S$_2$Se$_4$Sn$_2$Zr (space group C2/m, monoclinic); r2SCAN+rVV10; atomic volume: 25 Å³ per atom
CoCuGa$_2$Ni (space group P3m1, trigonal); LAK; atomic volume: 14 Å³ per atom
Ag$_2$LiLuP$_2$ (space group P$\bar{3}$m1, trigonal); HSE06 hybrid DFT; atomic volume: 17 Å³ per atom
CrGe$_2$ (space group P6$_2$22, hexagonal); HSE06 hybrid DFT; atomic volume: 13 Å³ per atom
BeS$_3$Zn$_2$ (space group Imm2, orthorhombic); GGA-PBEsol; atomic volume: 17 Å³ per atom
F$_2$SeTh (space group Pmmn, orthorhombic); r2SCAN meta-GGA; atomic volume: 17 Å³ per atom
TaTiW$_4$ (space group Cmmm, orthorhombic); MS-B86bl; atomic volume: 16 Å³ per atom
NbO$_5$V (space group P4/nmm, tetragonal), at p = 3 GPa; CHGNet 0.3.0 (machine-learned potential); atomic volume: 14 Å³ per atom
Al$_3$In$_3$P$_5$Sb (space group P3m1, trigonal); GFN1-xTB (tight binding); atomic volume: 24 Å³ per atom
BiLuO$_6$Sr$_2$ (space group C2/m, monoclinic); AM05; atomic volume: 15 Å³ per atom
TaS$_2$ (tantalum(IV) sulfide) (space group Cm, monoclinic); r2SCAN+D3(BJ)-ATM+SOC; atomic volume: 20 Å³ per atom; vs observed: TaS2 (Fmm2): volume 35.06 Å³/atom (diffraction)
Pb$_4$Si$_3$Sn (space group Amm2, orthorhombic); HSE06 hybrid DFT; atomic volume: 32 Å³ per atom
SSeZr (space group P2/m, monoclinic); rVV10; atomic volume: 25 Å³ per atom
Pb$_3$SrTe$_4$ (space group Cmmm, orthorhombic); r2SCAN meta-GGA; atomic volume: 36 Å³ per atom
AgAlTeSe (space group Pm); r2SCAN meta-GGA; atomic volume: 28 Å³ per atom
As$_2$BaHfO$_8$ (space group P$\bar{3}$, trigonal); HSE06 hybrid DFT; atomic volume: 16 Å³ per atom